| formula | symmetry | theory | average volume per atom [Å³/atom] | experimental value |
|---|---|---|---|---|
| hexagonal SnAu6Ag | P-6m2 | DFT (r2SCAN) | 18.1 | - |
| cubic SnRhCoSc | F-43m | DFT (r2SCAN) | 15.9 | - |
| triclinic GaBrF | P-1 | r2SCAN+rVV10 | 21.3 | - |
| tetragonal PaYN2Se | I4mm | DFT (r2SCAN) | 18.4 | - |
| monoclinic Zr5MgP6 | C2/m | DFT (r2SCAN) | 18.6 | - |
| tetragonal Mn5Si2 | P4_12_12 | DFT (r2SCAN) | 12.8 | volume 12.35 Å³/atom (diffraction) |
| tetragonal Zn2FeZr3 | P4/mmm | DFT (r2SCAN) | 17.8 | - |
| tetragonal SnZn2Rh4V | P4/mmm | DFT (r2SCAN) | 14.2 | - |